DFT results

Hf4MnFe3 (space group P4/mmm, #123), P = 2 GPa | DFT-LDA | total magnetic moment per atom: 0.00 μB per atom
Mg2Zn2STe3 (space group R3m) | DFT (PBEsol) | volume: 28.0 Å3/atom
ordered Hg0.4Zn0.6Se0.8Te0.2 (space group Imm2, #44) | HSE06 hybrid DFT | computed E_gap: 0.66 eV
Pd7Pb (space group Fm-3m, #225) | HSE06 hybrid DFT | electronic DOS in a window of about ±0.2 eV centered on the Fermi energy: 0.781 states/eV per atom
PbCd3SeTe3 (space group Pmm2, #25) | r2SCAN meta-GGA (remark: doubtful) | harmonic average of the effective mass of holes over crystal directions: 0.918 m_e
Ag2CaGeS2Se2 (space group Fmm2, #42) | r2SCAN meta-GGA | harmonic average of the effective mass of holes over crystal directions: 0.651 m_e
TaRuCoAl9 (space group R3) | SOGGA | total magnetic moment per atom: 0.13 μB per atom
Mn2B (space group I4/mcm), +3% uniaxial strain along [100], other dimensions held | BEEF-vdW | electronic DOS in a window of about ±0.2 eV centered on the Fermi energy: 0.934 states/eV per atom | strain energy: 12.03 meV/atom | uniaxial stress σ (positive in tension): 14.28 GPa
ScRh4In3 (space group Pmmm) | DFT (PBEsol) | electronic DOS in a window of about ±0.2 eV centered on the Fermi energy: 0.283 states/eV per atom
V3B4 (space group Immm, #71), P = 4 GPa | r2SCAN-L | electronic DOS in a window of about ±0.2 eV centered on the Fermi energy: 0.409 states/eV per atom
NbSn3SSe7 (space group P3m1) | SCAN+rVV10 | volume: 24.9 Å3/atom
VFeCoRh (space group Pmmm) | PET-OMat-S (machine-learned potential) | bulk modulus B0: 157 GPa
Ti2CoNi2Si4 (space group P-3m1, #164) | PBEsol+DMFT | computed E_gap: 0.00 eV
hcp Fe (space group P63/mmc, #194) | DFT-LDA | electronic DOS in a window of about ±0.2 eV centered on the Fermi energy: 1.137 states/eV per atom | mean carrier speed at the Fermi energy: 3.804 10⁵ m/s
CeMg2Si2-type BaPd2As2, P = 3 GPa | DFT (PBEsol) | volume: 20.2 Å3/atom
InGaPAs (space group Pmm2), -1.6% biaxial strain in the (001) plane | r2SCAN meta-GGA | harmonic average of the effective mass of holes over crystal directions: 0.142 m_e | strain energy: 4.333 meV/atom | direction-averaged in-plane stress σip (positive for tension): -1.792 GPa
AuIn2 (space group Fm-3m, #225) | HISS | computed E_gap: 0.00 eV; vs observed: band gap = 0 eV (a metal, no gap)
In2AlAs2Sb (space group P-3m1, #164) | DFT (PBEsol) | E_f: -0.08 eV/atom
SrCdCr2O8 (space group I-4m2, #119) | DFT (PBEsol) | lowest optical phonon frequency at Γ (imaginary shown as negative): -59.50 cm^-1
Sc2InAgSe4 (space group P2/m) | PET-MAD-S 1.6 (machine-learned potential) | volume: 23.6 Å3/atom
Cs2Cu2HfSe4 (space group P1, #1) | MACE-MPA-0+D3(BJ) (machine-learned potential) | volume: 28.9 Å3/atom
Ge2S3Se, sheet | DFT (PBEsol) | E_vac − E_VBM: 5.75 eV
BeZnSe2 (space group Cm, #8) | PET-OMat-S (machine-learned potential) | volume: 20.3 Å3/atom
Fe2B (space group I4/mcm), at 1.5 GPa | PBEsol+DMFT | computed E_gap: 0.00 eV; vs observed: Fe2B (I4/mcm) at ambient pressure: band gap = 0 eV (a metal, no gap)
CaIr2Sn7 (space group I4/mmm, #139) | PET-OMat-S (machine-learned potential) | lowest optical phonon frequency at Γ (imaginary shown as negative): 42.52 cm^-1
HMnOI (space group Pmc21) | DFT (PBEsol) | CBM effective mass: 0.34 m_e
ScSeTe (space group P-1) | DD-RSH-CAM | computed E_gap: 0.84 eV
ordered MgS0.125Se0.875 (space group P3m1, #156) | SevenNet-0 (machine-learned potential) | E_f: -1.27 eV/atom
PtPdCu3 (space group Imm2, #44) | DFT (PBEsol) | E_f: -0.07 eV/atom
CaZnPH (space group R-3m, #166) | DFT (PBEsol) (remark: without LO-TO splitting) | maximum zone-center phonon frequency (no LO-TO splitting): 1295 cm^-1
CaCd2O3 (space group Cmmm, #65) | HSE06 hybrid DFT | computed Eg (direct): 2.023 eV
Cr4MgGa (space group P4/nmm, #129) | PET-OMat-S (machine-learned potential) (remark: not the ground state) | modulus of rigidity (Hill average): 65.32 GPa | VRH Young's modulus: 157.9 GPa | C11: 189.8 GPa | C12: 53.82 GPa | C13: 43.26 GPa | C33: 158.6 GPa